Simulation summary

compound	space group	system	functional	remark	volume [Å³ per atom]	expt.
BaFePdP2	#22	-	GGA-PBEsol	-	19.0	-
CsGdO2	#194	-	r²SCAN	-	19.1	-
HfWSi2C4	#156	ordered, space group P3m1, 40% unlike pairs	MS-PBEl	-	12.4	-
Co2Al3	#139	-	revTPSS	-	12.1	-
tungsten digermanide	#139	-	BEEF-vdW	-	15.5	-
ordered In0.25Ga0.375Al0.375As	#156	-	GFN1-xTB (tight binding)	-	23.4	-
VRe	P21/m	-	GGA-PBEsol	-	13.7	-
NbVO5	#9	uniaxially strained by +1% along [010]	PET-OMAD-S (machine-learned potential)	-	11.2	-
zinc tin trioxide	#155	-	SevenNet-l3i5 (machine-learned potential)	-	11.9	-
C10H6S2	#2	-	r2SCAN+D3(BJ)-ATM	-	11.3	volume = 11.80 Å³/atom (298 K, diffraction)
SbSO	#139	-	LDA	-	16.9	-
ordered In0.75Al0.25Sb	#2	ordered, space group C2/m, 42% unlike pairs	PET-MAD-S 1.6 (machine-learned potential)	-	26.9	-
L12 TiPd3	#221	+2.4% (111) biaxial strain	HSE06	-	15.1	unstrained TiPd3 (Pm-3m): volume = 13.94 Å³/atom (diffraction)
ordered Sn0.5625Si0.4375	#156	+0.75% (0001) biaxial strain	GGA-PBEsol	-	28.0	-
Co2ZrSi2	I4/mmm	-3% uniaxial strain along [100]	r²SCAN	-	13.1	-
VWS3Se	P3m1	at 8 GPa	rVV10	-	16.9	-
CoPdNi3	Imm2	+1.2% uniaxial strain along [001]	GGA-PBEsol	-	11.4	-
AlBrI2	#2	at a pressure of 2 GPa	BEEF-vdW	-	36.6	-
Kr	P63/mmc	-1% uniaxial strain along [1-100]	SevenNet-0+D3(BJ) (machine-learned potential)	-	51.7	-
ZrTa4Mo	#38	+3% (010) biaxial strain	EAM (force field)	-	18.6	-
B4NAsSb2	#156	-	r²SCAN	-	14.2	-
Ba2Sc2O5	#123	at a pressure of 20 GPa	SCAN	-	13.7	-
Mn5CoSi6	#71	-	HSE12s	not the ground state; doubtful	17.0	-
Pd4Cu3Sn2	C2/m	+2% biaxial strain in the (100) plane	HSE06	-	15.5	-
Sr4Ga6O12S	#217	-	SevenNet-l3i5+D3(BJ) (machine-learned potential)	-	18.7	-
Fe2AlGe	#47	ordered, space group P4/mmm, 33% unlike pairs	GGA-PBEsol	-	11.4	-
LiCd2InSe4	#121	-3% (001) biaxial strain	HSE06	-	27.0	-
Ag4In3	I4mm	-	r²SCAN	-	20.4	-
Ti2Ru6C	Fm-3m	-	LDA	-	12.8	-
HgBr2	Cmc21	at 1.5 GPa	rev-vdW-DF2	-	29.4	HgBr2 (Cmc21) at ambient pressure: volume = 32.73 Å³/atom (diffraction)
V3WCo2Ge3	Amm2	-	HSE06	-	13.2	-
Ti9O17	P-1	-	r2SCAN+D3(BJ)-ATM	-	10.4	volume = 10.53 Å³/atom (diffraction)